Simulation summary

Zr3Nb2Ga3 (P63/mcm, No. 193)
functional: DFT (PBEsol)
cell parameter a: 7.930 Å
unit-cell parameter c: 5.392 Å

GaAl2N3 (P-3m1, No. 164), N-site S (S_N) (site 4 of 4), substituted fraction x = 1/24
functional: DFT (PBE)
cell parameter a: 2.955 Å
unit-cell parameter c: 14.56 Å
average distance from the dopant site to its 6 nearest neighbors: 2.276 Å
volume change per atom: 3.555 %

In3Ga3P5As (Cm), Zn substituting for In (next to 2 As and 2 P), 11.1% Zn
functional: DFT (PBE)
cell parameter a: 13.48 Å
lattice parameter b: 4.013 Å
unit-cell parameter c: 11.60 Å
average distance from the dopant site to its 4 nearest neighbors: 2.436 Å
volume change per atom: -1.596 %

Ga5AlSiAs5 (R3, No. 146), dopant pair: middle
functional: DFT (PBE)
cell parameter a: 6.977 Å
unit-cell parameter c: 40.18 Å
shortest Si–Si distance: 6.669 Å

ordered Mg0.5Zn0.5O (R-3m, No. 166)
functional: DFT (PBE)
cell parameter a: 3.037 Å
unit-cell parameter c: 29.73 Å
ρ: 5.105 g/cm^3
average nearest-neighbor distance ⟨dNN⟩: 2.137 Å
smallest interatomic separation: 2.119 Å

AlB5N6 (R3, No. 146), N-site C (C_N) (site 2 of 4), substituted fraction x = 1/24
functional: DFT (PBEsol)
cell parameter a: 4.595 Å
unit-cell parameter c: 13.00 Å
average distance from the dopant site to its 3 nearest neighbors: 1.579 Å
volume change per atom: 0.573 %

CdPSe3 (R-3, No. 148)
functional: rev-vdW-DF2
cell parameter a: 6.563 Å
unit-cell parameter c: 20.07 Å
ρ: 5.061 g/cm^3
average nearest-neighbor distance ⟨dNN⟩: 2.341 Å
average interlayer distance d: 6.690 Å
measured: a = 6.508, c = 20.056 Å (295 K, powder X-ray diffraction), density = 5.12 g/cm³ (rhombohedral, experimental)

NiCO3 (R-3c), Cr substituting for Ni, 1 in 8
functional: DFT (PBE)
cell parameter a: 4.647 Å
unit-cell parameter c: 14.94 Å
average distance from the dopant site to its 6 nearest neighbors: 2.035 Å
volume change per atom: 0.923 %

ordered GaAs0.5Sb0.5 (P3m1, No. 156)
functional: DFT (PBE)
cell parameter a: 4.221 Å
unit-cell parameter c: 6.963 Å
ρ: 5.194 g/cm^3
average nearest-neighbor distance ⟨dNN⟩: 2.548 Å
average distance between Ga and its 4 nearest neighbours: 2.595 Å

FeCoNi (I4mm, No. 107)
functional: DFT (PBE)
cell parameter a: 2.491 Å
unit-cell parameter c: 10.83 Å

NbMo3As4 (Pm, No. 6), As-site Ge (Ge_As) (site 1 of 4), at a (001) biaxial strain of -1% (ordered structure's axes), site fraction 1/16
functional: DFT (PBEsol)
cell parameter a: 5.927 Å
lattice parameter b: 3.344 Å
unit-cell parameter c: 6.503 Å
average distance from the dopant site to its 8 nearest neighbors: 2.683 Å
volume change per atom: 0.144 %

PdNiSi (P-62m), Pt substituting for Pd, 11.1% Pt
functional: DFT-LDA
cell parameter a: 6.010 Å
unit-cell parameter c: 3.454 Å
average distance from the dopant site to its 11 nearest neighbors: 2.611 Å
volume change per atom: 0.243 %

WTiMo2Te8 (Cm, No. 8), Te-site As (As_Te) (site 2 of 4), substituted fraction x = 1/16
functional: rVV10
cell parameter a: 7.266 Å
lattice parameter b: 27.97 Å
unit-cell parameter c: 3.624 Å
average distance from the dopant site to its 3 nearest neighbors: 2.542 Å
volume change per atom: -0.978 %

TaNbO5 (Pm, No. 6), Nb-site Ti (Ti_Nb), substituted fraction x = 1/4
functional: DFT (PBEsol)
cell parameter a: 3.837 Å
lattice parameter b: 3.850 Å
unit-cell parameter c: 6.758 Å
average distance from the dopant site to its 6 nearest neighbors: 1.978 Å
volume change per atom: -0.671 %

CsRbO6Cl2 (R3m, No. 160), Cl-site Br (Br_Cl) (site 2 of 2), substituted fraction x = 1/6
functional: DFT (PBE)
cell parameter a: 6.292 Å
unit-cell parameter c: 18.60 Å
average distance from the dopant site to its 3 nearest neighbors: 1.703 Å
volume change per atom: 0.516 %

ordered PbSe0.5Te0.5 (R-3m, No. 166)
functional: DFT (PBEsol)
cell parameter a: 4.435 Å
unit-cell parameter c: 21.69 Å
ρ: 8.373 g/cm^3
average nearest-neighbor distance ⟨dNN⟩: 3.101 Å
average distance between Se and its 6 nearest neighbours: 3.066 Å

ZrTaB4 (P6/mmm, No. 191), Zr-site Hf (Hf_Zr), substituted fraction x = 1/4
functional: DFT (PBEsol)
cell parameter a: 3.116 Å
unit-cell parameter c: 6.765 Å
average distance from the dopant site to its 12 nearest neighbors: 2.504 Å
volume change per atom: -0.424 %

NaTi2O3 (P-3m1, No. 164)
functional: DFT (PBE)
cell parameter a: 3.057 Å
unit-cell parameter c: 7.808 Å

TiVGeSi3 (C2)
functional: DFT (PBEsol)
cell parameter a: 4.709 Å
lattice parameter b: 8.140 Å
unit-cell parameter c: 4.845 Å
ρ: 5.232 g/cm^3
average nearest-neighbor distance ⟨dNN⟩: 2.508 Å
average distance between V and its 10 nearest neighbours: 2.640 Å

TaWCo6 (P-6m2, No. 187)
functional: DFT (PBEsol)
cell parameter a: 5.069 Å
unit-cell parameter c: 4.066 Å

GaAlSb2 (P-4m2)
functional: DFT (PBEsol)
cell parameter a: 4.348 Å
unit-cell parameter c: 12.25 Å
ρ: 4.879 g/cm^3
average nearest-neighbor distance ⟨dNN⟩: 2.657 Å
smallest interatomic separation: 2.650 Å

NaTlO2 (R-3m, No. 166)
functional: r2SCAN meta-GGA
cell parameter a: 3.370 Å
unit-cell parameter c: 16.38 Å
measured: a = 3.35, c = 16.52 Å (α-NaFeO2 type)

Mo2STe3 (P3m1)
functional: r2SCAN+rVV10
cell parameter a: 3.444 Å
unit-cell parameter c: 13.73 Å

ordered MoS1.25Se0.75 (P3m1, No. 156), S-site P (P_S) (site 5 of 5), substituted fraction x = 1/15
functional: PBE+D3(BJ)
cell parameter a: 3.202 Å
unit-cell parameter c: 24.36 Å
average distance from the dopant site to its 3 nearest neighbors: 2.416 Å
volume change per atom: -0.773 %